r2SCAN with spin–orbit coupling predicts that KAuCl4 (P21/c) (remark: The undoped crystal's own electrons and holes change the coefficient by 10 μV/K or more up to 10¹⁸ per cm³ at 900 K, and the second set's often at heavier doping and lower temperature too. Those values hang on the gap, and on giving electrons and holes the same relaxation time. r2SCAN usually makes a gap too narrow. HSE06 gives these bands a gap of 2.59 eV; The holes are so heavy that they may hop rather than move in bands, which the calculation assumes) has an intrinsic carrier concentration n_i at T = 900 K of 2.9e+16 cm^-3. r2SCAN gives YAg2InO4 (P-3m1) a c_V(298 K) of 0.342 J g⁻¹ K⁻¹. HSE06 predicts that K2NiF4-type Ca2GeO4 (I4/mmm) has an optical dielectric constant of 3.51, a refractive index (RI) of 1.87, an optical anisotropy Δn of 0.016, an electronic zero-frequency reflectivity R(0) of 0.092 and an electronic polarisability of 8.85 Å³ per formula unit. r2SCAN+rVV10 and r2SCAN gives AgCuZnSiTe4 (I-4) a vibrational frequency with the highest IR intensity of 321 cm-1, a highest infrared intensity among the vibrational modes of 493 km/mol, a sum of IR intensities of 1117 km/mol and a highest longitudinal-optic (LO) polar mode frequency of 351 cm-1. r2SCAN and r2SCAN+rVV10 gives CdBe4Te5 (I-4m2) an ε_s of 9.0. r2SCAN gives tellurium dioxide (Ima2) an average volume per atom of 16.9 Å³ per atom. In the lab, TeO2 (P41212) shows a volume of 14.66 Å³/atom (diffraction). r2SCAN predicts that the Ge 3d core level of hafnium germanate (I41/a) (reference: germanium, in space group 227) has a binding energy below the valence band edge of 28.75 eV, a core-level shift (CLS) of -0.61 eV, an initial-state shift of -1.62 eV and a relaxation contribution to the binding energy shift of 1.00 eV. r2SCAN with spin–orbit coupling predicts that electrons in Ca4PdO6 (R-3c) has a Seebeck coefficient α for a doping density of 1e+18/cm³ at 600 K of -792 uV/K, a Seebeck coefficient α for a doping density of 1e+19/cm³ at 600 K of -594 uV/K, a Seebeck coefficient α for a doping density of 1e+20/cm³ at 600 K of -396 uV/K and a Seebeck coefficient α for a doping density of 1e+21/cm³ at 600 K of -205 uV/K. r2SCAN gives Sr2CaF6 (Immm) a c_V(298 K) of 0.611 J g⁻¹ K⁻¹. PBEsol on HSE06 bands with spin–orbit coupling gives electrons in chalcopyrite silver aluminium telluride a drift mobility μ_d at room temperature of 1400 cm2/V·s, a 300 K thermoelectric weighted mobility (μ_W) of 74 cm2/V·s, a carrier diffusion coefficient at room temperature of 36 cm²/s, a transport relaxation time τ at room temperature of 120 fs, a relative contribution of the acoustic branches to electrical resistivity (nearest 5%) of 5 and a conductivity effective mass at room temperature of 0.15 m0. r2SCAN+rVV10 gives RbEuI3 (Cmcm) (at 300 K) a median group velocity v_g of the heat carriers in the direction of maximum thermal conductivity of 1.1 km/s and a median relaxation time τ of the heat carriers in the direction of maximum thermal conductivity of 1.7 ps. r2SCAN predicts that magnesium orthotellurate (R3) (at 600 K) has a phonon thermal conductivity along the a axis of 5.4 W/mK, a κ_lat (b axis) of 5.4 W/mK and a κ_lat (c axis) of 5.1 W/mK. r2SCAN predicts that Mg2Si5N8 (Cc) has an ε_s of 9.4. r2SCAN with spin–orbit coupling predicts that electrons in TiRuIrGa (F-43m) (remark: The undoped crystal's own electrons and holes change the coefficient by 10 μV/K or more up to 10²⁰ per cm³ at 300 K, up to 10²⁰ at 600 K and up to 10²¹ at 900 K, and the second set's often at heavier doping and lower temperature too. Those values, of which some even have their sign reversed, hang on the gap, and on giving electrons and holes the same relaxation time. HSE06 gives these bands a gap of 0.52 eV) has a Seebeck coefficient α for a doping density of 1e+18/cm³ at room temperature of 7 uV/K, a Seebeck coefficient α for a doping density of 1e+19/cm³ at room temperature of -79 uV/K, a Seebeck coefficient α for a doping density of 1e+20/cm³ at room temperature of -242 uV/K and a Seebeck coefficient α for a doping density of 1e+21/cm³ at room temperature of -99 uV/K. r2SCAN gives Bi2Ge3O9 (P63/m) a mean on-site force constant Φ_ii of Bi of 225 N/m, a mean on-site force constant Φ_ii of Ge of 586 N/m and a mean on-site force constant Φ_ii of O of 256 N/m. r2SCAN gives Tl2Ti(IO3)6 (R-3) a root-mean-square displacement of thallium along the c axis at 298 K of 0.161 Å, a √⟨u_⊥c²⟩ of Tl at 298 K of 0.156 Å, a root-mean-square displacement of titanium along the c axis at 298 K of 0.112 Å, a √⟨u_⊥c²⟩ of Ti at 298 K of 0.102 Å, a root-mean-square displacement of iodine along the c axis at 298 K of 0.105 Å and a √⟨u_⊥c²⟩ of I at 298 K of 0.102 Å. r2SCAN+U predicts that cerium scandium borate (R32) has an average volume per atom of 11.1 Å³ per atom. In experiments on it, the volume is 11.03 Å³/atom (diffraction). r2SCAN gives Sc3Zn3N (Fd-3m) a ħω_max of 57 meV. PBEsol gives MnCoGa2 (P4/mmm) a majority-spin plasma energy of 3.9 eV, a majority-spin density of states at the Fermi level of 0.18 per eV per atom, a λ_ep for majority-spin carriers of 0.16, a transport EPC parameter in the majority spin channel of 0.19, an ω_p for minority-spin electrons of 2.7 eV and a density of states at the Fermi energy in the minority spin channel of 0.24 per eV per atom. r2SCAN with spin–orbit coupling gives holes in ordered Hg0.5Cd0.25Zn0.25S (I-42m) (remark: The undoped crystal's own electrons and holes change the coefficient by 10 μV/K or more up to 10¹⁸ per cm³ at 900 K, and the second set's often at heavier doping and lower temperature too. Those values hang on the gap, and on giving electrons and holes the same relaxation time. r2SCAN usually makes a gap too narrow. HSE06 gives these bands a gap of 1.38 eV) a Seebeck coefficient α for a doping density of 1e+18/cm³ at room temperature of 547 uV/K, a Seebeck coefficient α for a doping density of 1e+19/cm³ at room temperature of 352 uV/K, a Seebeck coefficient α for a doping density of 1e+20/cm³ at room temperature of 176 uV/K and a Seebeck coefficient α for a doping density of 1e+21/cm³ at room temperature of 65 uV/K. r2SCAN gives Cu2ZnSiS4 (Pc) a square root of the per-axis mean-square displacement (MSD) of Cu at 0 K of 0.052 Å, a square root of the per-axis mean-square displacement (MSD) of Zn at 0 K of 0.047 Å, a square root of the per-axis mean-square displacement (MSD) of Si at 0 K of 0.047 Å and a square root of the per-axis mean-square displacement (MSD) of S at 0 K of 0.049 Å. r2SCAN gives rock salt NaCl (Fm-3m) an optical dielectric constant of 2.41, an ε_ion of 3.08, a refractive index (RI) of 1.55, an optical anisotropy Δn of 0.000, an electronic zero-frequency reflectivity R(0) of 0.047 and an electronic polarisability of 3.37 Å³ per formula unit. In the lab, NaCl (Fm-3m) shows an electronic permittivity of 2.25 (cubic) and a refractive index of 1.544 (rocksalt, white light). r2SCAN predicts that ZnSiAsP (I212121) (remark: signs depend on the cell's orientation) has an e14 component of the piezoelectric stress tensor of 0.04 C/m², an e25 component of the piezoelectric stress tensor of 0.04 C/m² and an e36 component of the piezoelectric stress tensor of 0.12 C/m². r2SCAN gives Eu7Cl2F12 (P-6) a mean on-site force constant Φ_ii of Eu of 127 N/m, a mean on-site force constant Φ_ii of Cl of 55 N/m and a mean on-site force constant Φ_ii of F of 74 N/m.